Calculated properties

crystal; space group; case; theory; remark; result; measured
Y2Ge3Si2; C2/m, No. 12; -; DFT (PBEsol); -; "DOS near EF (about ±0.2 eV) 0.332 states/eV per atom; G_VRH 35.85 GPa; Young's modulus (Voigt–Reuss–Hill average) 93.87 GPa; Poisson's ratio νH in the Hill approximation 0.309; longitudinal sound velocity vl (polycrystalline) 4.830 km/s; transverse wave speed cT in a polycrystalline solid 2.538 km/s"; -
Pd5Ni7; Cmmm, No. 65; -; HSE06 hybrid DFT; doubtful: the cell isn't fully relaxed; computed VBM–CBM gap 0.00 eV; -
PbSn2Se2Te; Cmc21, No. 36; -; PET-OMat-S (machine-learned potential); -; "G_VRH 12.00 GPa; Young's modulus (Voigt–Reuss–Hill average) 30.99 GPa; Poisson's ratio νH in the Hill approximation 0.292; longitudinal sound velocity vl (polycrystalline) 2.533 km/s; transverse wave speed cT in a polycrystalline solid 1.374 km/s; Debye temperature from elastic constants 144.1 K"; -
TaWCo4; P-3m1, No. 164; -; r2SCAN meta-GGA; doubtful: the cells may be in different spin or electronic states, so their differences needn't come from the stated change; Young's modulus (Voigt–Reuss–Hill average) 342.3 GPa; -
ordered Ge1.5Si0.5C; Imm2, No. 44; -; DFT (PBEsol); -; DOS near EF (about ±0.2 eV) 0.244 states/eV per atom; -
SrCuGe; P63/mmc, No. 194; -; vdW-DF-C09; -; formation energy -0.45 eV per atom; -
Ta4ReSe10; Cm, No. 8; -; vdW-DF-cx; -; DOS near EF (about ±0.4 eV) 0.434 states/eV per atom; -
TaAs; Fm-3m, No. 225; -; r2SCAN meta-GGA; -; "c44 21.54 GPa; Poisson's ratio νH in the Hill approximation 0.349"; -
Gd2Pd6In; P-3m1, No. 164; +1.5% uniaxial strain along [0001]; EV93; -; "degree of spin polarisation around EF -1.13 %; maximum site-projected spin moment 6.792 μ_B"; -
Fe3Co; Immm, No. 71; +3% biaxial strain in the (010) plane; BEEF-vdW; -; net magnetic moment μ 2.39 μ_B/atom; unstrained Fe0.75Co0.25 (alloy, Im-3m): saturation moment per atom 2.45 μB (magnetization)
Ca3Cd2As4; C2/m, No. 12; -; PET-OMat-S (machine-learned potential); -; atomic volume 24.7 Å³ per atom; -
BaAu2; P6/mmm, No. 191; -; SOGGA11; -; atomic volume 29.3 Å³ per atom; volume 27.44 Å³/atom (diffraction)
ScAgMo2O8; P-3m1, No. 164; -; HSE06 hybrid DFT; -; "unit cell dimension a 5.804 Å; c lattice constant 6.572 Å; D_calc 4.094 g/cm^3; average nearest-neighbor distance ⟨dNN⟩ 1.846 Å"; -
Hf2PtSi2; Immm, No. 71; -; DFT (PBEsol); -; "DOS near EF (about ±0.2 eV) 0.496 states/eV per atom; G_VRH 104.2 GPa; Young's modulus (Voigt–Reuss–Hill average) 264.0 GPa; Poisson's ratio νH in the Hill approximation 0.266; longitudinal sound velocity vl (polycrystalline) 5.122 km/s; transverse wave speed cT in a polycrystalline solid 2.892 km/s"; -
CO2; Pnma, No. 62; started as Pnma; r2SCAN0; -; computed VBM–CBM gap 9.49 eV; -
Ni5Sn; C2/m; spins alternating (010) planes; r2SCAN meta-GGA; -; atomic volume 11.9 Å³ per atom; -
ordered BaMg0.75Zn0.25; P4/mmm, No. 123; -1.2% biaxial strain in the (001) plane; r2SCAN meta-GGA; -; atomic volume 39.3 Å³ per atom; -
NbWMoSe6; P3m1, No. 156; on the lattice of NbWMoS6; rVV10; -; computed VBM–CBM gap 0.00 eV; -
NiCu2Sn4; R-3m, No. 166; -; DFT (PBEsol); -; formation energy -0.10 eV per atom; -
HfTi3V8N4; I4mm, No. 107; -; BEEF-vdW; -; computed VBM–CBM gap 0.00 eV; -
C23H25NO4; P-1, No. 2; at 2 GPa; PET-MAD-S 1.6+D3(BJ) (machine-learned potential); without LO-TO splitting; maximum zone-center phonon frequency (no LO-TO splitting) 3243 cm⁻¹; -
Be2Mg3Se2Te3; R3m; +1% biaxial strain in the (0001) plane; r2SCAN+rVV10; -; "harmonic mean of the directional hole effective masses 0.495 m_0; E_strain 1.406 meV atom⁻¹; average in-plane stress (tensile positive) 0.882 GPa"; -
Mg2AlBiO6; R3, No. 146; -; HSE06 hybrid DFT; -; computed smallest direct gap 3.338 eV; -
Ca2Ir4CdSi3; P-4m2, No. 115; -; SevenNet-l3i5 (machine-learned potential); -; "c11 183.8 GPa; c12 132.4 GPa; c13 123.6 GPa; c33 174.9 GPa; c44 -9.84 GPa"; -
2H-WSe2; P63/mmc, No. 194; +1.12% shear strain between [11-20] and [1-100]; TASK; -; computed VBM–CBM gap 1.39 eV; unstrained WSe2 (2H, P63/mmc): band gap 1.3 eV (time-resolved ARPES)
OsP; Pnma, No. 62; -; DFT (PBEsol); -; formation energy -0.24 eV per atom; -
TiAlO3; Pnma, No. 62; +4.5% biaxial strain in the (001) plane, other dimensions held; PET-OMat-S (machine-learned potential); -; "E_strain 47.78 meV atom⁻¹; average in-plane stress (tensile positive) 16.25 GPa"; -
Cu8Al; I4/mmm, No. 139; -; r2SCAN+SOC; -; formation energy -0.09 eV per atom; -
Sr3Mg2Sb4; C2/m; -; MACE-MPA-0 (machine-learned potential); -; bulk modulus B0 31 GPa; -
HfPtS4; P1, No. 1; at 6 GPa; HSE06+D3(BJ); -; computed VBM–CBM gap 1.15 eV; -
Pt8Ag; I4/mmm, No. 139; on the lattice of Fe8Ag; MVS; -; DOS near EF (about ±0.2 eV) 0.596 states/eV per atom; -
Y3LuC3; Cc; -; SevenNet-l3i5 (machine-learned potential); -; formation energy -0.30 eV per atom; -